Simulation summary

HfTiNb8 (space group No. 65), +3% equibiaxial strain in (010) / PBEsol (remark: without LO-TO splitting) / highest Γ-point phonon frequency 227 cm^-1
β-calcium nitride / HLE16 / mean high-frequency relative permittivity 5.372 / polarization-averaged long-wavelength refractive index 2.318
MgZn3Se4 (space group No. 156) / PET-OMat-S (machine-learned potential) / C44 19.65 GPa / Poisson's ratio (Voigt–Reuss–Hill average) 0.304 / polycrystalline longitudinal sound velocity 4.283 km s⁻¹ / polycrystalline transverse sound velocity 2.271 km s⁻¹ / Debye temperature ΘD from the average sound velocity 260.3 K
La6CuAuGa4 (space group No. 139) / SOGGA / volume 24.8 Å^3/atom
Ga3P2As (space group No. 44), fixed Al3P2As cell / HSE06 / calculated minimum vertical band gap 2.203 eV
TiFeCoSi (space group F-43m), -0.75% biaxial strain in the (001) plane / LDA (remark: doubtful: the smearing may have much effect on the result) / magnetization M 0.22 μ_B/atom [observed: unstrained TiFeCoSi (F-43m): saturation moment per atom 0.3108 μB (magnetometry)]
Sn3GeS4 (space group No. 6) / rev-vdW-DF2 / calculated minimum vertical band gap 1.238 eV [observed: Ge0.25Sn0.75S (Pnma): smallest direct gap 1.31 eV (nanostructure, diffuse reflectance)]
Zr2Si3 (space group No. 43) / PET-OMAD-S (machine-learned potential) (remark: without LO-TO splitting) / highest Γ-point phonon frequency 367 cm^-1
VW2B2 (space group P4/mbm) / PBEsol / lowest Γ-point phonon frequency excluding acoustic modes (imaginary reported as negative) 117.7 cm^-1 / ρph(300 K) in the ab plane 16.19 micro-ohm cm / phonon-limited resistivity along the c axis at 300 K 36.21 micro-ohm cm / EPC constant λ 0.417 / 300 K electron mean free path 5.990 nm
Ti2Ni2InBi (space group No. 122) / PET-OMat-S (machine-learned potential) / C44 51.99 GPa / highest Γ-point phonon frequency of the simulation cell 245.1 cm^-1 / Poisson's ratio (Voigt–Reuss–Hill average) 0.277 / polycrystalline longitudinal sound velocity 4.695 km s⁻¹ / polycrystalline transverse sound velocity 2.607 km s⁻¹ / Debye temperature ΘD from the average sound velocity 328.9 K
HfGaSb (space group No. 129) / r2SCAN / electronic density of states near the Fermi level (within about 0.4 eV) 0.676 states/eV per atom / highest Γ-point phonon frequency of the simulation cell 179.1 cm^-1
Ba2SrTeO6 (space group No. 148) / r2SCAN / calculated minimum vertical band gap 4.331 eV
MgHg3ZnTe5 (space group No. 160) / PET-OMAD-S (machine-learned potential) (remark: without LO-TO splitting) / highest Γ-point phonon frequency 259 cm^-1
PtPbSeTe (space group No. 31) / LDA / electronic density of states near the Fermi level (within about 0.2 eV) 0.443 states/eV per atom
BeMgSn2P4 (space group No. 121), fixed BeMgSn2As4 cell / r2SCAN / mean nearest-neighbour distance 2.411 Å / average P-site bond length (first coordination sphere) 2.292 Å
CdSn3S4 (space group No. 123) / PBEsol / compression modulus 63 GPa